Computed values

LDA gives TiSiC$_2$ (space group P3m1, no. 156) a m$_e$* of 0.86 mₑ. LAK predicts that AlGaNP (space group P3m1, no. 156) (uniaxial strain ∥ [11-20]: -3%, transverse dimensions constant) has a theoretical electronic band gap of 0.0 eV. r²SCAN predicts that TiNb3Ru4 (space group P4/mmm) (-1.2% biaxial strain in the (001) plane) has a N(E) within ~0.2 eV of E$_F$ of 1.105 states/eV per atom. CHGNet 0.3.0 (machine-learned potential) predicts that Ti$_3$GeS$_4$O (space group P-6m2, no. 187) has a bulk elastic modulus of 77 GPa. AM05 gives Mn$_2$LiNaS$_4$ (space group Pmm2, no. 25) (under biaxial strain of +1% in the (001) plane) (remark: not the ground state) a total magnetic moment per atom of 1.0 μB per atom. PBE+D3 predicts that Ge$_3$N$_4$ (space group Fd-3m, no. 227) (at the lattice parameters of Si$_3$N$_4$) has a m$_e$* of 0.36 mₑ. r²SCAN predicts that SnCdCu$_2$O$_4$ (space group P312, no. 149) (under biaxial strain of +1% in the (10-10) plane) has a N(E) within ~0.4 eV of E$_F$ of 0.147 states/eV per atom. LDA gives NbTaC$_2$ (space group Pmm2, no. 25) (remark: doubtful: it includes the strain energy of another functional's geometry) an energy relative to the P-6m2 ordering of 0.051 meV atom⁻¹. RPBE predicts that Ti$_2$PbSrO$_6$ (space group P4/mmm, no. 123) (remark: doubtful) has a m$_e$* of 0.66 mₑ. PET-OMat-S (machine-learned potential) predicts that Ta$_3$C$_2$Si (space group P6$_3$/mmc, no. 194) (under biaxial strain of -1% in the (0001) plane) has a volume per atom of 13 Å³/atom. PBE gives Al$_2$Ta$_3$HfC$_2$ (space group P3m1, no. 156) a volume per atom of 15 Å³/atom. SevenNet-l3i5 (machine-learned potential) gives rocksalt ZrN (at 2.5 gigapascals) a volume per atom of 12 Å³/atom. Experiment gives ZrN (Fm-3m) at ambient pressure a volume of 11.99 Å³/atom (diffraction). PET-OMat-S (machine-learned potential) gives Co$_3$Pt$_2$PdO$_6$ (space group C2/m, no. 12) (under biaxial strain of +1.2% in the (001) plane) a volume per atom of 11 Å³/atom. PBEsol predicts that LiMo2O4 (space group Fd-3m) has a ΔE$_f$ of -1.9 eV/atom. PBE+D3(BJ) predicts that PtHfTe$_4$ (space group P2/m, no. 10) has a ΔE$_f$ of -0.5 eV/atom. optB88-vdW predicts that spinel CdLu$_2$S$_4$ has a volume per atom of 25 Å³/atom. As measured, CdLu2S4 (Fd-3m) has a volume of 23.41 Å³/atom (diffraction).